DFT results

C1 Hf2 In1 Zr1 [P4/mmm], in the unit cell of Hf2TiInC; LDA; density of states within about 0.2 eV of the Fermi level 0.500 states/eV per atom
Al3 Ru4 W1 [I4/mmm], -0.75% [100] uniaxial strain; PBEsol; density of states within about 0.2 eV of the Fermi level 0.337 states/eV per atom; uniaxial stress, positive in tension -2.554 GPa
Hf1 Li1 Zn1 [P-6m2], in the unit cell of HfCuZn; LDA; density of states within about 0.2 eV of the Fermi level 0.797 states/eV per atom; mean Fermi velocity 2.892 10⁵ m/s
Ca1 Ge2 Pt1 Si1 [I4mm], +2.4% equibiaxial strain in (110); LDA; density of states within about 0.2 eV of the Fermi level 0.324 states/eV per atom; energy relative to the unstrained cell 8.386 meV/atom; mean in-plane stress, positive in tension 3.008 GPa
Al4 Si1 Sr2 Zn3 [P-4m2]; HSE06; density of states within about 0.2 eV of the Fermi level 0.254 states/eV per atom
Cr5Te [Cmmm], at 8 GPa; r2SCAN; density of states within about 0.2 eV of the Fermi level 0.641 states/eV per atom
L21 TaCo2Al, -1.5% [110] uniaxial strain; TPSS; density of states within about 0.2 eV of the Fermi level 0.238 states/eV per atom; mean Fermi velocity 4.225 10⁵ m/s; spin polarisation near the Fermi level 98.30 %; largest spin moment on one atom 1.028 μB; vs experiment: unstrained TaCo2Al (Fm-3m): ordered moment = 0.75 μB (for Co)
La3PS2 [Immm], on the lattice of Y3PS2; PBEsol; density of states within about 0.2 eV of the Fermi level 0.362 states/eV per atom
In4GaNSb4 [R3m]; optB86b-vdW; density of states within about 0.2 eV of the Fermi level 0.204 states/eV per atom
Mo1 V5 [P-3m1], biaxially strained by +2.4% in the (0001) plane, cell otherwise fixed; HSE06; density of states within about 0.2 eV of the Fermi level 0.977 states/eV per atom; energy relative to the unstrained cell 21.14 meV/atom; mean in-plane stress, positive in tension 9.997 GPa
Co1 Ni4 [Immm]; r2SCAN; density of states within about 0.2 eV of the Fermi level 1.069 states/eV per atom; spin polarisation near the Fermi level -73.84 %; largest spin moment on one atom 1.992 μB
SrAlGa4 [P6/mmm]; HSE06 (remark: doubtful); density of states within about 0.2 eV of the Fermi level 0.334 states/eV per atom
Mo1 Rh2 [Cmcm]; HISS; density of states within about 0.2 eV of the Fermi level 0.572 states/eV per atom
Ba3 La1 [Pmm2], in the unit cell of Ba3Sr; LDA; density of states within about 0.2 eV of the Fermi level 1.839 states/eV per atom
Rh2 Ta1 [Cmcm], -3.6% equibiaxial strain in (010); r2SCAN; density of states within about 0.2 eV of the Fermi level 0.664 states/eV per atom; energy relative to the unstrained cell 49.41 meV/atom; mean in-plane stress, positive in tension -14.87 GPa
Co1 Ru1 Sc2 [P4/mmm]; AM05; density of states within about 0.2 eV of the Fermi level 0.644 states/eV per atom; mean Fermi velocity 3.923 10⁵ m/s
SrSnC [P4/nmm], on the lattice of SrSnN; PBEsol; density of states within about 0.2 eV of the Fermi level 0.369 states/eV per atom; Drude plasma energy (mean over directions) 2.901 eV; Drude plasma energy (in the basal plane) 2.985 eV; Drude plasma energy (along c) 2.726 eV; resistivity times mean free path, ρλ (mean over directions) 25.67 10⁻¹⁶ Ω m²; resistivity times mean free path, ρλ (in the basal plane) 25.62 10⁻¹⁶ Ω m²
TiAu4Al3 [P4/mmm]; r2SCAN; density of states within about 0.2 eV of the Fermi level 0.302 states/eV per atom
PtNi [R-3m], on the lattice of CuNi; TM; density of states within about 0.2 eV of the Fermi level 0.957 states/eV per atom; mean Fermi velocity 4.560 10⁵ m/s; spin polarisation near the Fermi level -49.74 %; largest spin moment on one atom 0.675 μB; vs experiment: unstrained Ni0.5Pt0.5 (alloy, Fm-3m): ordered moment = 0.28 μB (for Ni, magnetic diffuse neutron scattering)
Ge2 Zn1 Zr1 [P4/nmm]; LDA (remark: doubtful); density of states within about 0.2 eV of the Fermi level 0.205 states/eV per atom
Al1 Au6 Pd1 [I4/mmm], in the unit cell of MgPdAu6; WC; density of states within about 0.2 eV of the Fermi level 0.292 states/eV per atom
Hf4N [Pm-3m], -2.25% uniaxial strain along [001]; PBEsol; density of states within about 0.2 eV of the Fermi level 0.850 states/eV per atom; energy relative to the unstrained cell 5.688 meV/atom; uniaxial stress, positive in tension -4.704 GPa
Cd1 Ir5 [P4/mmm], in the unit cell of Pt5Cd; MS2; density of states within about 0.2 eV of the Fermi level 0.999 states/eV per atom
Al2 Bi3 Ga3 P2 [R3m]; HSE06; density of states within about 0.2 eV of the Fermi level 0.036 states/eV per atom
Se3 Te1 Zr2 [P3m1], in the unit cell of Pt2Se3Te; vdW-DF-cx; density of states within about 0.2 eV of the Fermi level 0.290 states/eV per atom
In1 Ir1 Zn1 Zr1 [F-43m], +2% [110] uniaxial strain, lateral dimensions fixed; PBEsol; density of states within about 0.2 eV of the Fermi level 0.236 states/eV per atom; mean Fermi velocity 2.733 10⁵ m/s; energy relative to the unstrained cell 4.834 meV/atom; uniaxial stress, positive in tension 4.379 GPa
Nb3 Ta1 Ti2 [Cmmm], in the unit cell of Ti2TaMo3; TM; density of states within about 0.2 eV of the Fermi level 1.662 states/eV per atom
Mo1 Ru2 W1 [Cmmm]; HSE12; density of states within about 0.2 eV of the Fermi level 0.780 states/eV per atom; mean Fermi velocity 5.988 10⁵ m/s
L12 Ni3Ge; rev-vdW-DF2; density of states within about 0.2 eV of the Fermi level 0.611 states/eV per atom; mean Fermi velocity 1.419 10⁵ m/s
Au2 Ba1 Sn2 [P2_1/m]; HSE03+SOC (remark: doubtful); density of states within about 0.2 eV of the Fermi level 0.437 states/eV per atom
NiPtH6 [R-3]; mBEEF; density of states within about 0.2 eV of the Fermi level 0.150 states/eV per atom
Ag2CuSn [Imm2]; MS-PBEl; density of states within about 0.2 eV of the Fermi level 0.245 states/eV per atom; mean Fermi velocity 9.529 10⁵ m/s